Computed values

W2Mo intermetallic (P-3m1), (0001)-plane biaxial strain: -0.75%; EAM (force field); lowest zone-centre optic mode frequency (negative when imaginary) 145.1 1/cm
GaAlN2 (P3m1), -1.5% biaxial strain in the (11-20) plane; PBE; lowest zone-centre optic mode frequency (negative when imaginary) 180.1 1/cm; relative permittivity εr (electronic contribution, averaged over directions) 5.089; directionally averaged long-wavelength refractive index 2.256; vs lab value: Al0.5Ga0.5N (alloy, P63mc): electronic permittivity = 4.4 (film, in the basal plane, infrared ellipsometry)